DFT results

Experimentally, PbPd2Y2 (P4/mbm) has a volume of 21.95 Å³/atom (diffraction). We ran DFT-PBE on PbPd₂Y₂ (P4/mbm) and found that its cell volume per atom is 22.9 Å3/atom.

We ran G0W0 from r²SCAN, before the exciton on Al₂YLuO₆ (Pmn2₁) and found that its calculated G0W0 band gap without excitonic effects is 8.70 eV.

When Mn3Fe3BAs2 (P-62m) is calculated with DFT-r2SCAN, the density is 7.64 g/cm³, the atomisation energy per atom is 4.21 eV atom⁻¹ and the electronic density of states at the Fermi level N(EF) is 0.25 per eV per atom.

When HgPtC₂N₂ (Immm) is calculated with r²SCAN+D4, the heat of formation is 0.47 eV atom⁻¹.

When NbLiCs₂S₄ (P1̄) is calculated with HSEsol, the calculated Eg is 3.42 eV.

When Li2PdH6 (Fm-3m) is calculated with DFT-r2SCAN, the heat of formation is -0.24 eV atom⁻¹.

When VMnF₆ (R3̄) is calculated with DFT-r2SCAN, the calculated minimum direct band gap is 0.39 eV.

We ran DFT-r2SCAN on Cd2Sb2O7 (Fd-3m) and found that its r2SCAN-calculated ε_inf is 4.23.